{"formula": "ZrSSe", "case": "2D slab", "xc": "DFT-r2SCAN", "calculated lowest direct bandgap [eV]": 1.054}
{"formula": "GaAl5As6", "sg": "Cm", "case": "-1% uniaxial strain along [100]", "xc": "DFT-PBE", "calculated lowest direct bandgap [eV]": 1.116}
{"formula": "Zr2GeSiO8", "sg": "I-4", "case": "-1.5% biaxial strain in the (110) plane", "xc": "GLLB-SC", "calculated lowest direct bandgap [eV]": 7.073}
{"formula": "trigonal MgZnO2", "sg": "P3m1", "xc": "DFT-HSE06", "calculated lowest direct bandgap [eV]": 3.008, "experiment": "MgZnO2 (alloy, P63mc): band gap 4.5 eV (film)"}
{"formula": "Al2AsSb", "sg": "R3m", "xc": "rVV10", "calculated lowest direct bandgap [eV]": 0.192}
{"formula": "SnSiO4", "sg": "Cmmm", "case": "-1% biaxial strain in the (010) plane", "xc": "HSE06@PBE", "calculated lowest direct bandgap [eV]": 4.305}
{"formula": "orthorhombic CsCu2I3", "sg": "Cmcm", "case": "+0.75% biaxial strain parallel to (010)", "xc": "DFT-r2SCAN", "calculated lowest direct bandgap [eV]": 2.615}
{"formula": "M'-YTaO4", "sg": "P2/c", "case": "-3.6% biaxial strain in the (001) plane", "xc": "DFT-PBEsol", "calculated lowest direct bandgap [eV]": 4.215, "experiment": "unstrained YTaO4 (C2/c): band gap 5.0 eV (transmittance)"}